compound	space group	method	atomic volume [A^3/atom]	experiment
K4RbAs2	R-3m, no. 166	r2SCAN+rVV10	36.1	-
Ir9Sn5B4	P-62m	PBE	15.8	-
MnCa3Li5N6	R3, no. 146	r2SCAN	11.7	-
cubic Laves phase LuCo2	Fd-3m	PBE	14.7	volume = 15.06 Å³/atom (diffraction)
rhenium dioxide	P21/c, no. 14	r2SCAN	10.5	ReO2 (Pbcn): volume = 10.41 Å³/atom (diffraction)
Sn3Sc2Gd3	P63/mcm, no. 193	r2SCAN	27.0	-
Fe2VO5	P4122	r2SCAN+U	12.4	-
ThPb2Si2O8	P3, no. 143	r2SCAN	15.3	-
LaGeBr	P-3m1	vdW-DF-cx	29.0	-
BeThC	Cmcm, no. 63	rev-vdW-DF2	16.5	-
uranium(VI) oxide	P6/mmm, no. 191	r2SCAN+U	13.6	UO3 (Pm-3m): volume = 18.06 Å³/atom (diffraction)
FeZnO2	Fdd2, no. 43	r2SCAN+U+rVV10	12.0	-